Computed values

Q: What does r²SCAN+D3(BJ)-ATM give for In substituting for Ga in CuGaO2 (space group Pna21) (12.5% In)?
A: The computed widest gap near the Fermi level is 0.264 eV and the computed gap between filled and empty levels is 0.264 eV.
Measurements on CuGaO2 (Pna21) find an optical gap of 1.47 eV (at an unstated temperature, by diffuse reflectance, on a powder).

Q: What does rVV10 give for a Hᵢ× center in orthorhombic InCaCl₃ (space group #63) (30-atom supercell)?
A: The net spin moment of the cell is 1 μB and the largest spin moment on one atom is 0.221 μB.

Task: estimate the vdW-DF2 result for a neutral Ge vacancy in Pd7Ge (space group Fm-3m) (32-atom cell).
Answer: density of states within about 0.4 eV of the Fermi level 1.411 states/eV per atom

Q: What does HISS give for the (11-20) surface of Ba4SSe3 (space group R-3m) (6.9 Å film) (remark: doubtful: it includes the strain energy of another functional's geometry)?
A: The surface energy is 0.74 J/m².

Task: estimate the r²SCAN+SOC result for hexagonal Cu₆TaTi₂ (space group #191).
Answer: density of states within about 0.2 eV of the Fermi level 0.468 states/eV per atom

Q: What does DFT-r2SCAN give for tetragonal Re₄W₂Ti (space group #107)?
A: The density of states within about 0.4 eV of the Fermi level is 0.698 states/eV per atom.

Q: What does SG4 give for CsTe (space group Pbam)?
A: The volume is 42.9 Å³ per atom.

Q: What does DFT-PBEsol give for the (101̄0) surface of hexagonal AuCs₃O (space group #194) (20.1 Å thick)?
A: The ionization potential is 3.16 eV.

Q: What does DFT-PBEsol give for a Ni_Pd center in monoclinic PdYGe₂ (space group #12) (site fraction 1/8) (remark: doubtful: the cells may differ in a second way, such as a distortion that only some of them made, so their differences needn't come from the stated change)?
A: The substitution energy is 0.19 eV.

Q: What does r²SCAN+D3(BJ)-ATM give for the (001) surface of RbNaCdO2 (space group C2/c) (9.6 Å film)?
A: The electron affinity is 1.91 eV.

Q: What does HSE06+D3(BJ) give for monoclinic Zr₅P₂Se₄ (space group #12)?
A: The density of states within about 0.4 eV of the Fermi level is 0.273 states/eV per atom.

Q: What does DFT-PBEsol give for orthorhombic PtRu₆Nb₅ (space group #71)?
A: The elastic Debye temperature is 364.5 K.